Crystal; Space group; Case; Functional; Remark; Result; measured
Mg2TiVIr2Zn2; Pmn21; 2 + 2 superlattice; SevenNet-0 (machine-learned potential); -; "arithmetic mean of the Voigt and Reuss shear moduli 22.41 GPa; Young's modulus E in the Hill approximation 63.41 GPa; Voigt-Reuss-Hill Poisson ratio ν_VRH 0.414; longitudinal sound speed in the polycrystalline material 4.115 km/s; shear sound speed (polycrystalline) 1.573 km/s; Debye temperature from elastic constants 214.5 K"; -
antiperovskite Ca3SnO; -; -; SevenNet-l3i5+D3(BJ) (machine-learned potential); -; volume per atom 22.0 Å3/atom; volume = 22.59 Å³/atom (diffraction)
CsGdSeS; P2/c; 2 + 2 superlattice; MACE-MPA-0+D3(BJ) (machine-learned potential); -; "arithmetic mean of the Voigt and Reuss shear moduli 23.71 GPa; Young's modulus E in the Hill approximation 58.90 GPa; Voigt-Reuss-Hill Poisson ratio ν_VRH 0.242; longitudinal sound speed in the polycrystalline material 3.590 km/s; shear sound speed (polycrystalline) 2.094 km/s; Debye temperature from elastic constants 220.6 K"; -
SmInTeSe; R3m; 1 + 1 superlattice; PET-OMat-S (machine-learned potential); -; "arithmetic mean of the Voigt and Reuss shear moduli 18.57 GPa; Young's modulus E in the Hill approximation 45.89 GPa; frequency of the highest optical mode at Γ in the computed cell 144.7 cm-1; Voigt-Reuss-Hill Poisson ratio ν_VRH 0.235; longitudinal sound speed in the polycrystalline material 3.000 km/s; shear sound speed (polycrystalline) 1.765 km/s"; -
Hf2CoNi; P21/m; -; r²SCAN; -; E_f -0.42 eV atom⁻¹; -
Sr2SbBr; R-3m; -; PET-OMat-S (machine-learned potential); -; volume per atom 37.8 Å3/atom; -
Si2SnGe; P-4m2; 2 + 2 superlattice; r²SCAN; -; calculated band gap Eg 0.52 eV; -
HfZrRh2Pd2Ag2; Pmmm; 1 + 1 superlattice; r²SCAN; -; volume per atom 16.1 Å3/atom; -
TaCr2; Fd-3m; -; MS-PBEl; -; density of states within about 0.4 eV of the Fermi energy 0.964 states/eV per atom; -
Ba2Ga6SiGe; Amm2; 1 + 1 superlattice; r²SCAN; -; E_f -0.44 eV atom⁻¹; -
NiZr; P21/m; -; RPA@r2SCAN; doubtful: it includes the strain energy of another functional's geometry; E_f -0.42 eV atom⁻¹; NiZr (Cmcm): formation enthalpy = -101 kJ/mol (give or take 0.016, by direct synthesis calorimetry)
MnCo3Al2Ga2; P4mm; 2 + 2 superlattice; MS2; doubtful; E_f -0.41 eV atom⁻¹; -
Ir2TeSeF2; P3m1; 1 + 1 superlattice; PET-MAD-S 1.6+D3(BJ) (machine-learned potential); -; volume per atom 17.7 Å3/atom; -
Sc4Hf2TlIn; P4/mmm; 2 + 2 superlattice; HSE; -; density of states within about 0.4 eV of the Fermi energy 0.771 states/eV per atom; -
Ta5Nb5Mn2; Pmmm; 1 + 1 superlattice; DFT-LDA; -; density of states within about 0.4 eV of the Fermi energy 1.047 states/eV per atom; -
NaLiCa2Cl6; R3; 1 + 1 superlattice; HSE; -; volume per atom 25.2 Å3/atom; -
Te2Se; -; sheet, two layers, turned 180°, Te over Se; rVV10; doubtful; electron affinity 5.57 eV; -
YBiIn2O6; P-6m2; 2 + 2 superlattice; mBJ; -; reciprocal of the direction-averaged inverse hole effective mass 2.132 m0; -
AlInB4; Pmma; 2 + 2 superlattice; r²SCAN; -; volume per atom 10.1 Å3/atom; -
Sr3MgSe2S2; P4mm; 2 + 2 superlattice; PET-MAD-S 1.6 (machine-learned potential); -; frequency of the highest optical mode at Γ in the computed cell 343.1 cm-1; -
CrFeSiGe; P4/mmm; 2 + 2 superlattice; PBEsol+DMFT; -; "maximum long-time d-shell magnetic moment in the paramagnetic phase 1.989 μ_B; highest instantaneous on-site magnetic moment of the d electrons 2.662 μ_B"; -
MnAsTe2; R-3m; 1 + 1 superlattice; WC; -; "density of states within about 0.4 eV of the Fermi energy 0.858 states/eV per atom; spin polarization near EF -51.74 %; maximum site-projected spin moment 3.897 μ_B"; -
UAsSe; P4/nmm; -; r²SCAN; -; volume per atom 23.2 Å3/atom; volume = 22.11 Å³/atom (diffraction)
Zn4Ga2MgAl; C2/m; 2 + 2 superlattice; r2SCAN+D4; -; density of states within about 0.4 eV of the Fermi energy 0.287 states/eV per atom; -